Formula; Symmetry; System; experimental value; Functional; Remark; Result
CdZn₅O₆; Cm; (100) plane strained biaxially by +2.4%; -; LDA; doubtful; strain energy 9.226 meV/atom
awaruite (Ni₃Fe); -; (001) plane strained biaxially by +1.2%; unstrained Ni3Fe (Pm-3m): volume 11.14 Å³/atom (diffraction); EAM (force field); -; V/N 11.2 Å³ per atom